We ran DFT (PBEsol) on monoclinic Na2Cu2WO6 (C2/m, no. 12) and found that its largest spin moment on one atom is 0.538 μB.

When hexagonal Cu5Co3 (P-6m2, no. 187) (under 12 GPa pressure) is calculated with DFT (PBE), the volume is 11.7 Å³ per atom.

When CdZnIn4O8 (F-43m) is calculated with RPBE, the formation energy is -1.38 eV per atom.

When trigonal Ga2SeS (P3m1, no. 156) (ordered P3m1 structure with 17% unlike-atom pairs) is calculated with PBE+D3(BJ), the formation energy is -0.64 eV per atom.

When monoclinic NbW3S7Se (Pm, no. 6) (under biaxial strain of +2% in the (001) plane) is calculated with r2SCAN+rVV10 (remark: doubtful: the average over energy may be far from the value at the Fermi level itself, and can even change the other way), the density of states within about 0.4 eV of the Fermi level is 0.214 states/eV per atom.

When B19 TiPd (Pmma, no. 51) is calculated with PET-MAD-S 1.6 (machine-learned potential), the energy relative to the CsCl type structure is -96.60 meV/atom.

We ran vdW-DF-cx on hexagonal platinum diselenide (P63/mmc, no. 194) and found that its density of states at the Fermi level is 0.544 states/eV per atom and its energy relative to the octahedral (1T) structure is 380.7 meV/atom.

When monoclinic Pd3HgCd3Sn (Pm, no. 6) is calculated with DFT (PBE), the lattice constant a is 5.766 Å, the lattice constant b is 4.495 Å, the lattice constant c is 6.070 Å, the density is 10.58 g/cm³, the mean distance to the nearest neighbour is 2.794 Å and the β of the conventional cell is 103.3 °.

We ran vdW-DF on rhombohedral Cd2SSe (R-3m, no. 166) (remark: without LO-TO splitting) and found that its highest zone-center phonon is 197 cm⁻¹.

When α-tungsten diphosphide is calculated with DFT (PBE), the volume is 14.8 Å³ per atom. Experiment gives it a volume of 14.60 Å³/atom (diffraction).

When monoclinic CrCoNi2B4 (Pm, no. 6) (under biaxial strain of -0.75% in the (001) plane) is calculated with DFT-LDA, the density of states within about 0.2 eV of the Fermi level is 0.536 states/eV per atom.

When trigonal WMoN2 (P-3m1, no. 164) (under biaxial strain of +1% in the (0001) plane) is calculated with DFT (PBE), the strain normal to the (0001) plane is -0.626 %.

We ran DFT-LDA on trigonal HfSnS4 (P-3m1, no. 164) (under biaxial strain of +2.4% in the (0001) plane) and found that its energy relative to the unstrained cell is 11.89 meV/atom and its mean in-plane stress, positive in tension is 3.744 GPa.

We ran PET-OMAD-S (machine-learned potential) on Ba-122 (Ba122) (under biaxial strain of +1% in the (001) plane) and found that its volume is 19.1 Å³ per atom. Experimentally, unstrained BaFe2As2 (I4/mmm) has a volume of 20.43 Å³/atom (293 K, diffraction).

When cubic Mg4SnSiO8 (F-43m, no. 216) is calculated with PBEsol+U, the electron effective mass is 0.33 electron masses.

When rhombohedral Ti4CrN5 (R-3m, no. 166) (under 3 GPa pressure) is calculated with DFT (PBE), the change in volume is -1.085 %.

When rhombohedral CsRb2Ni3F9 (R-3m, no. 166) is calculated with PBE+U, the lattice constant a is 6.083 Å and the lattice constant c is 22.45 Å.

We ran DFT (PBE) on monoclinic MgCoTe4 (P21/c, no. 14) and found that its density of states within about 0.4 eV of the Fermi level is 0.362 states/eV per atom, its spin polarisation near the Fermi level is 35.80 % and its largest spin moment on one atom is 0.846 μB.

When Co (Fm-3m) is calculated with MACE-MPA-0 (machine-learned potential), the bulk modulus is 206 GPa. As measured, Co (Fm-3m) has a bulk modulus of 187 GPa (fcc).

We ran DFT (PBEsol) on tetragonal CsRbGe2I6 (P4/mmm, no. 123) (remark: doubtful: the gap is so narrow that the bands may be inverted) and found that its electron effective mass is 0.06 electron masses.

We ran DFT (PBEsol) on cubic MgAg6Cl8 (Fm-3m, no. 225) (under biaxial strain of +1.6% in the (110) plane) and found that its volume is 21.5 Å³ per atom.

We ran DFT (PBEsol) on BaSrF4 (R-3m) (remark: doubtful) and found that its hole mass (harmonic mean over directions) is 4.828 m_e.

We ran DFT (PBE) on Ba2LaNbO6 (C2/m) (-1.5% uniaxial strain along [001]) and found that its energy relative to the unstrained cell is 1.775 meV/atom and its uniaxial stress, positive in tension is -2.231 GPa.

We ran DFT (PBEsol) on trigonal PbCdS2 (P3m1, no. 156) and found that its formation energy is -0.54 eV per atom.

When GaAs (F-43m) (on the lattice of GaP) is calculated with DFT (PBE), the mean distance to the nearest neighbour is 2.384 Å and the mean distance from the As site to its 4 nearest neighbours is 2.384 Å.

When fluorite titanium dioxide is calculated with HSEsol, the theoretical smallest direct gap is 3.319 eV. In experiments on TiO2 (anatase, I41/amd), the smallest direct gap is 3.5 eV.

When cubic manganese chromite (F-43m, no. 216) is calculated with DFT (PBEsol), the lattice constant a is 8.360 Å, the density is 5.068 g/cm³, the mean distance to the nearest neighbour is 1.987 Å, the shortest distance from O to its first shell of neighbours is 1.984 Å and the longest distance from O to its first shell of neighbours is 2.003 Å. When MnCr2O4 (spinel, Fd-3m) is measured, the density is 4.9 g/cm³ (X-ray density).

We ran DFT (PBE) on IrNi3GeSi3 (Pm) and found that its mean distance from the Ir site to its 10 nearest neighbours is 2.593 Å.

We ran DFT (PBEsol) on trigonal VMoN2 (P-3m1, no. 164) (under biaxial strain of -1.5% in the (0001) plane) and found that its theoretical band gap is 0.00 eV.

We ran EAM (force field) on fcc iron (Fm-3m, no. 225) (remark: doubtful: the cell is unstable against strain in DFT) and found that its shear modulus (Hill average) is 28.68 GPa, its Young's modulus (Hill average) is 78.59 GPa, its elastic constant C11 is 105.5 GPa, its elastic constant C12 is 98.75 GPa and its elastic constant C44 is 80.00 GPa. In experiments on Fe (Fm-3m), the Young's modulus is 120 GPa (austenite (fcc), 1185 K, dynamic technique), the C11 is 154 GPa (γ (fcc), single crystal, 1428 K, adiabatic, approximate), the C12 is 122 GPa (γ (fcc), single crystal, 1428 K, adiabatic, approximate) and the C44 is 77 GPa (fcc, 1428 K). In experiments on Fe (Im-3m), the shear modulus is 80 GPa (99.9+% purity).

When hexagonal TiHI (P63/mmc, no. 194) is calculated with DFT (PBE), the formation energy is -0.08 eV per atom.

When Mo3Sb7 (Im-3m) (at 2 GPa) is calculated with PW91, the theoretical band gap is 0.00 eV.